At the PBEsol level, ZrTiO4 in Pmmm (under uniaxial strain of +1.2% in the [010] direction) shows an atomic volume of 11.7 A^3/atom.

At the LAK level, SnSeO5 in C2/c shows an atomic volume of 14.4 A^3/atom.

According to rev-vdW-DF2, ZrHfSe2Te2 in P2/m has an atomic volume of 28.3 A^3/atom.

According to SevenNet-0 (machine-learned potential), MnAu4Mg3 in I4/mmm ((001) plane strained biaxially by +2.25%) has an atomic volume of 17.7 A^3/atom.

According to MACE-MPA-0 (machine-learned potential), Zr3Ir2PdZnIn2 in Amm2 has an atomic volume of 18.7 A^3/atom.

According to PET-MAD-S 1.6 (machine-learned potential), Sc3Ti3P2As3Sb in Cm has an atomic volume of 19.0 A^3/atom.

At the PET-OMat-S (machine-learned potential) level, In4SbAs3Sn4S4 in R3m shows an atomic volume of 29.5 A^3/atom.

According to rev-vdW-DF2, SnGeTe3 in P-31m ((0001) plane strained biaxially by -2%) has an atomic volume of 31.0 A^3/atom.

At the PET-OMat-S (machine-learned potential) level, Cu3Ge in P63/mmc shows an atomic volume of 12.8 A^3/atom.

At the MACE-MPA-0 (machine-learned potential) level, Ir3Co in I4/mmm (under uniaxial strain of +2% in the [001] direction) shows an atomic volume of 13.8 A^3/atom.

At the r2SCAN level, VAl8 in I4/mmm (remark: doubtful) shows an atomic volume of 15.6 A^3/atom.

At the EAM (force field) level, Ta4WMo3 in Pmmm shows an atomic volume of 16.7 A^3/atom.

At the PBEsol+U level, YCuF6 in R-3 shows an atomic volume of 12.9 A^3/atom.

According to PBEsol, NbV4Rh in F-43m has an atomic volume of 13.9 A^3/atom.

According to r2SCAN, K2ZrPoO6 in Fm-3m has an atomic volume of 14.0 A^3/atom.

According to HSE06+D3, CHBr3 in P63 (under 3 GPa) has an atomic volume of 20.6 A^3/atom.

At the PBEsol level, Y3AgCd2 in P-3m1 shows an atomic volume of 24.3 A^3/atom.

At the r²SCAN+SOC level, Y2RePt3Si4 in P-4m2 shows an atomic volume of 17.1 A^3/atom.

According to HSE06, Fe7Ni in Pmmm ((001) plane strained biaxially by -0.75%) has an atomic volume of 12.1 A^3/atom.

According to PET-OMAD-S (machine-learned potential), Sr4CaZn in P4/mmm has an atomic volume of 41.6 A^3/atom.

At the HSE12 level, IrGe in F-43m shows an atomic volume of 20.4 A^3/atom. Measurements on IrGe (Pnma) find a volume of 15.37 Å³/atom (diffraction).

At the HISS level, Y2CoIr2Ni in C2/m shows an atomic volume of 16.3 A^3/atom.

At the PBEsol level, Li3SbO4 in I4/mmm shows an atomic volume of 9.2 A^3/atom. In experiments on Li3SbO4 (P2/c), the volume is 9.49 Å³/atom (293 K, diffraction).

At the r2SCAN level, ScNbO4 in Cmmm (-1.6% uniaxial strain along [100]) shows an atomic volume of 12.0 A^3/atom.